DFT results

1. lawsonite (CaAl2Si2O7(OH)2·H2O) (space group Cmcm, orthorhombic): BEEF-vdW a-axis length 5.915 Å, unit-cell parameter b 8.935 Å, cell length c 13.282 Å [observed: a = 5.852, b = 8.797, c = 13.126 Å (296 K, diffraction, on the paper's own axes)]